compound; symmetry; case; expt.; theory; remark; result
CoPd5; P-6m2; +1.6% biaxial strain in the (0001) plane; -; vdW-DF; -; computed band-gap energy 0.00 eV
Mg2Ta3O8; C2/m; -; -; DFT-HSE06; doubtful: it includes the strain energy of another functional's geometry; E_form -2.66 eV/atom
monoclinic bismuth manganite; C2/c; spins alternating (100) planes; BiMnO3 (monoclinic perovskite, C2): ordered moment 3.2 μB (for Mn, 20 K, neutron powder diffraction); DFT-PBEsol; -; "maximum local spin moment 4.165 μ_B; energy referenced to the solution from a ferromagnetic initial guess 104.8 meV per Mn atom"
Cs2CdF4; I4/mmm; on the lattice of Cs2MnF4; -; DFT-PBEsol; -; "C44 6.34 GPa; Poisson's ratio (Voigt–Reuss–Hill average) 0.378; aggregate compressional wave velocity VP 3.752 km s⁻¹; shear sound speed (polycrystalline) 1.663 km s⁻¹; Debye temperature from elastic constants 208.5 K"
TaIrO4; Pmn2_1; -; -; MACE-MPA-0 (machine-learned potential); -; "G_VRH 76.00 GPa; E_Hill 203.8 GPa; Poisson's ratio (Voigt–Reuss–Hill average) 0.341; aggregate compressional wave velocity VP 5.501 km s⁻¹; shear sound speed (polycrystalline) 2.705 km s⁻¹; Debye temperature from elastic constants 398.9 K"
delta′-Ti2N; I41/amd; +1.5% biaxial strain in the (110) plane; unstrained Ti2N (I41/amd): volume 12.58 Å³/atom (diffraction); GFN1-xTB (tight binding); -; cell volume per atom 12.4 Å³ per atom
Si3GeC4; Amm2; at 12 GPa; -; r²SCAN0; -; cell volume per atom 10.5 Å³ per atom
Kr (krypton); Im-3m; -; Kr (solid, Fm-3m): electron mass 0.5 m_e (from Wannier series of methyl iodide impurity, impurity absorption spectra); r²SCAN+D3(BJ); -; average electron effective mass 0.48 m₀
W2VSnS8; Imm2; -; -; r²SCAN+D3(BJ); -; cell volume per atom 19.0 Å³ per atom
C12H11Cl3CoN6; P-1; at 2 GPa; -; r²SCAN+rVV10; -; maximum local spin moment 2.451 μ_B
MgScAlTe4; I-4; +0.5% uniaxial strain along [110]; -; DFT-PBEsol; doubtful; hole conductivity effective mass (directional harmonic mean) 0.976 m₀
HfNb2P; Cmcm; -; -; DFT-HSE06; -; computed band-gap energy 0.00 eV
V6WSi; Pm-3; -; -; DFT-PBEsol; -; bulk modulus B 213 GPa
CuGaSiTe4; I-4; -; -; MACE-MPA-0 (machine-learned potential); -; E_form -0.21 eV/atom
Mg2CdBN3; P6_3/mmc; -; -; DFT-r2SCAN; without LO-TO splitting; highest Γ-point phonon frequency 1793 cm-1
C2H6Br5SeTa; Cmc2_1; at 2 GPa; -; r²SCAN+D3(BJ); -; "lattice parameter along the a axis 8.181 Å; b 11.73 Å; c-axis length 10.97 Å; D_calc 4.352 g/cm3; mean nearest-neighbour distance 1.691 Å; min. C–1NN distance 1.084 Å"